Calculated properties

| Formula | Symmetry | Case | Method | Remark | Result | experiment |
|---|---|---|---|---|---|---|
| VI2 | P-3m1 | - | PET-OMat-S+D3(BJ) (machine-learned potential) | - | B0 23 GPa | bulk modulus = 27.4 GPa |
| chloromagnesite (MgCl2) | - | (0001) biaxial strain, ε = -1.2% | PBE+D2 | - | minimum optical phonon frequency ω_min at the Γ point (imaginary modes negative) 152.4 cm-1 | - |
| InGaSb2 | P3m1 | (0001) biaxial strain, ε = -1% | WC | - | strain energy per atom 1.937 meV atom⁻¹; mean in-plane normal stress in the tension-positive convention -1.013 GPa | - |
| ZnCdSe2 | P3m1 | (0001) biaxial strain, ε = +3.6% | HSE06 | - | calculated Eg (direct) 1.641 eV | unstrained ZnCdSe2 (alloy, F-43m): band gap = 2.1 eV (experimental value quoted from Adachi's 2009 compilation) |
| Y3GaN4 | P3m1 | - | MS2 | doubtful: it relaxed to a cell whose proportions differ from the given one's by over 8% | cell volume per atom 16.1 Å^3/atom | - |
| HfTiO2 | P321 | - | PBEsol | - | DOS within ~0.4 eV of EF 0.143 states/eV per atom | - |
| NbSeS | - | 2D form | r2SCAN+SOC | - | DOS within ~0.2 eV of EF 0.911 states/eV per atom; mean in-plane stiffness (2D Young's modulus) 90.71 N/m | - |
| SnSi7 | Pm | (001) biaxial strain, ε = -1.5% | GFN1-xTB (tight binding) | - | cell volume per atom 22.6 Å^3/atom | - |